Calculated properties

## CuC2N2S2 (space group #2), (010) plane strained biaxially by -1%
PBE+D3(BJ) results
longest center-to-vertex distance in the C coordination polyhedron: 1.182 angstrom
out-of-plane strain ε⊥ for the (010) orientation: 0.380 %

## BiSb3Se4Te2, two-dimensional crystal, +1.6% in-plane biaxial strain
r²SCAN+rVV10 results
ionization energy: 5.9 eV

## cubic Laves phase TiCo2
WC results
total density of states (TDOS) at EF: 1.434 states/eV per atom

## TlGaSSe (space group #123)
PBE results
atomic volume: 24 Å³/atom

## alpha-AlF3 (space group R-3c)
RPBE results
calculated direct gap Eg,dir: 7.304 eV
experiment: band gap 11.0 eV (approximate value)

## ordered InP0.5As0.25Sb0.25 (space group #160), (0001) plane strained biaxially by +1.6%, remaining dimensions unchanged
PBE results
ΔE vs. the undeformed cell: 5.316 meV per atom
average in-plane stress (tensile positive): 1.743 GPa

## B2NP (space group Amm2), at 3 GPa
r²SCAN+D4 results
average electron effective mass: 0.40 m₀

## TiTaRu2 (space group P4/mmm), +0.5% uniaxial strain along [001]
PBE results
atomic volume: 15 Å³/atom

## SnBiBr (space group P3m1)
r²SCAN+rVV10 results
DOS within ~0.2 eV of EF: 0.421 states/eV per atom
Fermi velocity averaged over the Fermi surface: 8.128 10⁵ m/s

## InS, two-dimensional crystal, +0.5% in-plane biaxial strain
LDA results
calculated direct gap Eg,dir: 2.259 eV

## MgS (space group #186)
HSE06@PBE results
calculated direct gap Eg,dir: 4.375 eV

## LuAl3 (space group #194)
RPBE results
calculated band gap: 0.0 eV
experiment: LuAl3 (Pm-3m): band gap 0 eV (a metal, no gap)

## Ba3HfZrO7 (space group I4mm)
MACE-MPA-0 (machine-learned potential) results
bulk modulus: 123 GPa

## Fe6PtNi (space group #123)
SevenNet-0 (machine-learned potential) results
remark: doubtful: it relaxed to a cell whose proportions differ from the given one's by over 8%
polycrystalline shear modulus in the Voigt-Reuss-Hill approximation: 44.98 GPa
Young's modulus (Voigt–Reuss–Hill average): 127.7 GPa
C11: 372.0 GPa
C12: 162.2 GPa
C13: 254.5 GPa
C33: 291.5 GPa

## W
r2SCAN results
bulk modulus: 320 GPa
experiment: bulk modulus 323 GPa (bcc)

## AgAuNi4Sn4 (space group #6), ε_[010] = +1.2%, uniaxial
SevenNet-l3i5 (machine-learned potential) results
ΔE vs. the undeformed cell: 0.466 meV per atom
uniaxial stress (tension positive): 0.757 GPa

## CaFe2TiO6 (space group #146)
HSE06 results
calculated direct gap Eg,dir: 3.406 eV
maximum local spin moment: 4.124 μB

## ordered In0.2Ga0.8As0.4Sb0.6 (space group #119), (001) plane strained biaxially by +1.6%
PBEsol results
calculated band gap: 0.0 eV

## rutile SnO2, (001) plane strained biaxially by +1%
GW (G0W0 from PBE) results
calculated band gap: 2.4 eV
experiment: unstrained SnO2 (P42/mnm): band gap 3.6 eV (0 K)

## ordered Cs0.5Li0.5TaO3 (space group #225)
PBEsol results
mass per unit volume: 7.652 g/cm3
mean nearest-neighbour distance: 2.175 angstrom
cell length a: 8.035 angstrom
mean Cs-site bond distance (CN = 12): 2.841 angstrom

## ordered Cs0.5Rb2.5AuGe4 (space group #25), (001) plane strained biaxially by -2.4%
PBE0@PBE results
remark: doubtful: the step to a band edge, which was taken from another method's bands, may not hold here
calculated band gap: 1.9 eV

## ordered Cd0.5Zn0.5O (space group #123)
revTPSS results
remark: doubtful
DOS within ~0.2 eV of EF: 0.047 states/eV per atom

## W3GeSi5 (space group #42), ε_[001] = -1%, uniaxial
r2SCAN results
longest center-to-vertex distance in the Si coordination polyhedron: 2.665 angstrom
avg. transverse strain εT: 0.176 %

## CoGe (space group #166), (11-20) plane strained biaxially by +1%
PBEsol results
magnetization M: 0.1 μB/atom

## ZrTa2C3 (space group P-3m1), +0.8% uniaxial strain along [0001]
r2SCAN results
cell length a: 3.200 angstrom
c-axis length: 7.934 angstrom
mass per unit volume: 11.54 g/cm3
mean nearest-neighbour distance: 2.254 angstrom
minimum first-shell coordination distance d_min of Ta: 2.235 angstrom
longest center-to-vertex distance in the Ta coordination polyhedron: 2.252 angstrom

## Pd2MnO4 (space group I41/amd)
PBE+U results
maximum local spin moment: 4.470 μB

## ordered Ti0.5Zr0.5O2 (space group #166)
LDA results
remark: doubtful: it includes the strain energy of another functional's geometry
heat of formation: -3.5 eV per atom
experiment: ZrTiO4 (Pbcn): formation enthalpy -2024.1 kJ/mol (298 K)

## W2MoReS8 (space group #44)
GFN1-xTB (tight binding) results
remark: doubtful: it relaxed to a cell whose proportions differ from the given one's by over 8%
bulk modulus: 56 GPa

## CsCl-type CsAu
PBE results
calculated band gap: 1.0 eV
experiment: band gap 2.5 eV

## Co2CuAl2 (space group #156)
PBE results
remark: doubtful: it includes the strain energy of another functional's geometry
heat of formation: -0.2 eV per atom

## Eu5Re3Zn2 (space group #199)
PBE+U results
calculated Eg sampled on the k-grid (possibly larger than the full-zone gap, set to 0 when less than 0.1 eV): 0.00 eV

## ordered Mg0.25Zn0.75O (space group #6)
PBE results
atomic volume: 12 Å³/atom